| Crystal | Space group | System | Theory | Remark | Result | lab value |
|---|---|---|---|---|---|---|
| SnMgSi$_{2}$O$_{6}$ | - | 2D sheet | r2SCAN+D3(BJ) | doubtful | CBM depth below vacuum 0.58 eV | - |
| Ti3Pb | Pm-3n | - | DFT (PBEsol) | - | heat of formation -0.13 eV atom⁻¹ | - |
| Eu$_{4}$As$_{2}$O | I4/mmm, No. 139 | - | hybrid DFT (HSE06) | - | volume per atom 26.7 Å³/atom | volume 26.57 Å³/atom (diffraction) |
| NiSi2 | Fm-3m | - | HISS | - | Poisson's ratio (Hill) 0.349; aggregate compressional wave velocity V$_{P}$ 7.149 km s⁻¹; polycrystalline shear wave velocity 3.446 km s⁻¹; Θ$_{D}$ (elastic) 493.7 K | - |
| CoPtNi | P-6m2 | - | DFT (LDA) | - | D(E) averaged from about 0.4 eV below to about 0.4 eV above E$_{F}$ 1.342 states/eV per atom; spin polarisation near the Fermi level -65.32 %; largest atomic spin magnetic moment 1.827 μ_B | - |
| Al$_{2}$SeSBrCl | Pm, No. 6 | 2/2 superlattice | GW (G₀W₀@HSE06) | - | median energy of optical transitions 9.716 eV | - |
| FeMnWMoV$_{4}$ | Pm, No. 6 | 2/2 superlattice | DFT (PBEsol) | - | volume per atom 12.8 Å³/atom | - |
| Al$_{2}$Zr$_{6}$BC | R-3m, No. 166 | 2/2 superlattice | PET-OMat-S (machine-learned potential) | - | bulk modulus B$_{0}$ 124 GPa | - |
| In$_{6}$AuAgLa$_{2}$ | P4mm, No. 99 | 2/2 superlattice | DFT (LDA) | doubtful: differences from other cells or methods may come from unequal k-meshes, smearings or other settings | D(E) averaged from about 0.4 eV below to about 0.4 eV above E$_{F}$ 0.374 states/eV per atom | - |
| 2H-CuScO$_{2}$ | P6$_{3}$/mmc, No. 194 | - | DFT (PBEsol) | - | volume per atom 12.6 Å³/atom | volume 12.77 Å³/atom (100 K, diffraction) |
| TiZrSiGe | Pmm2, No. 25 | 2/2 superlattice | WC | - | volume per atom 16.7 Å³/atom | - |
| Ni$_{2}$TiGe$_{2}$ | I4/mmm, No. 139 | - | DFT (PBEsol) | - | calculated bandgap energy 0.00 eV | - |